First-principles data

- Mg2SiS4 (space group Pc): r2SCAN formation energy -1.25 eV/atom
- tetragonal H2 Na1 Rb1 S2 (space group No. 87): HSE06 computed band gap 4.35 eV
- Cr5V3O16 (space group P1): r2SCAN+U largest atomic moment 2.27 μB, magnetisation 0.65 T, size of the spin polarisation at Fermi level 100 %, lead of parallel spins over the best other order 13 meV per magnetic atom
- tetragonal Co2 H10 Ti3 (space group No. 139): r2SCAN density 4.66 g/cm³, energy above competing phases 80 meV/atom, cohesive energy 3.37 eV/atom, states at Fermi level 0.29 per eV per atom
- KNi2Te3 (space group P-3m1): PBE density 5.08 g/cm³, energy above competing phases 29 meV/atom, cohesive energy 3.32 eV/atom
- rhombohedral F3 Rb1 (space group No. 166): r2SCAN magnetic moment 0.00 μB/atom
- YMnCo (space group Imma): r2SCAN largest atomic moment 3.35 μB, magnetisation 0.89 T, size of the spin polarisation at Fermi level 61 %, lead of parallel spins over the best other order 57 meV per magnetic atom
- YIrGa (space group P-62m): r2SCAN formation energy -0.91 eV/atom
- monoclinic Fe1 H1 Mn1 O4 (space group No. 6): r2SCAN+U largest atomic moment 3.94 μB, magnetisation 0.00 T, lead of parallel spins over the best other order -32 meV per magnetic atom
- CsCl-type HoCd: r2SCAN formation energy -0.39 eV/atom
- Mn5O8 (space group R-3m): r2SCAN+U largest atomic moment 3.88 μB, magnetisation 0.00 T, lead of parallel spins over the best other order -15.5 meV per magnetic atom [experiment: Mn5O8 (C2/m): ordered moment = 3.8 μB (for Mn, 9 K, neutron powder diffraction)]
- kagome CsTi3Bi5: r2SCAN+rVV10 formation energy -0.39 eV/atom